1. Al2O3 in R-3: PBEsol cell volume per atom 9.0 Å^3/atom [measured: Al2O3 (R-3c): volume = 8.47 Å³/atom (diffraction)]
2. HfWN2 in P4/mmm: PBE cell volume per atom 10.9 Å^3/atom
3. Ta₂NbN₃ in P6̄, No. 174: SevenNet-l3i5 (machine-learned potential) cell volume per atom 11.7 Å^3/atom
4. hcp Pt in P63/mmc, +3% biaxial strain in the (0001) plane: EAM (force field) cell volume per atom 15.3 Å^3/atom [measured: unstrained Pt (Fm-3m): volume = 15.09 Å³/atom (diffraction)]
5. InAlPSb in Pmm2, No. 25: PBE cell volume per atom 28.0 Å^3/atom
6. Ni₂Cu₃ in C2/m, No. 12, +1.5% biaxial strain parallel to (100): PBEsol cell volume per atom 11.1 Å^3/atom
7. rock-salt vanadium monocarbide, +1% biaxial strain parallel to (001): GFN1-xTB (tight binding) cell volume per atom 8.9 Å^3/atom [measured: unstrained VC (Fm-3m): volume = 9.14 Å³/atom (diffraction)]
8. BaSrTi₂O₆ (BST 50/50) in P4mm, No. 99, +3% biaxial strain parallel to (001): rSCAN cell volume per atom 12.8 Å^3/atom
9. PbCl₂ (lead dichloride) in Fm3̄m, No. 225, -1.5% [110] uniaxial strain: MACE-MPA-0 (machine-learned potential) cell volume per atom 29.2 Å^3/atom [measured: unstrained PbCl2 (Pnma): volume = 25.91 Å³/atom (diffraction)]
10. BaAlSiH in P3m1, +1% biaxial strain in the (0001) plane: LDA cell volume per atom 20.1 Å^3/atom
11. CsInI4 in Cmmm: PET-MAD-S 1.6 (machine-learned potential) cell volume per atom 51.2 Å^3/atom [measured: CsInI4 (P21/c): volume = 47.41 Å³/atom (diffraction)]
12. Pt₆PbSi₂ in P6̄2m, No. 189: PBEsol cell volume per atom 15.9 Å^3/atom
13. HNiO₂ in Cmcm, No. 63: LDA cell volume per atom 7.5 Å^3/atom
14. TaAs₂ (tantalum diarsenide) in I4/mmm, No. 139: LDA cell volume per atom 16.1 Å^3/atom
15. kyanite (Al₂SiO₅), P = 3 GPa: r2SCAN cell volume per atom 9.0 Å^3/atom [measured: Al2SiO5 (P-1) at ambient pressure: volume = 9.13 Å³/atom (diffraction)]
16. Al₃B₂P₃Sb₂ in R3m, No. 160, P = 4 GPa: PBE cell volume per atom 19.1 Å^3/atom
17. NiZrF6 in Fm-3m: RPBE cell volume per atom 17.1 Å^3/atom
18. Cr3Fe3Sn2 in P-6m2, +1% uniaxial strain along [0001]: PET-OMat-S (machine-learned potential) cell volume per atom 14.1 Å^3/atom
19. Sb2S2Te in I4/mmm, at 4.5 GPa: PBE cell volume per atom 23.9 Å^3/atom
20. In2AlPAs2 in Cm, at 1.5 GPa: LDA cell volume per atom 24.3 Å^3/atom
21. SnGeSi in P3m1, No. 156, +1.2% [0001] uniaxial strain: PET-MAD-S 1.6 (machine-learned potential) cell volume per atom 26.0 Å^3/atom
22. CoCr₂O₄ (cobalt(II) chromite) in F4̄3m, No. 216, -2.25% biaxial strain parallel to (111): PET-OMat-S (machine-learned potential) cell volume per atom 10.6 Å^3/atom [measured: unstrained CoCr2O4 (Fd-3m): volume = 10.34 Å³/atom (diffraction)]
23. ZrSiO₄ (zirconium orthosilicate) in Cmmm, No. 65: MACE-MPA-0 (machine-learned potential) cell volume per atom 10.5 Å^3/atom [measured: ZrSiO4 (I41/amd): volume = 10.86 Å³/atom (diffraction)]
24. Al₂NP in P3m1, No. 156: r2SCAN cell volume per atom 15.0 Å^3/atom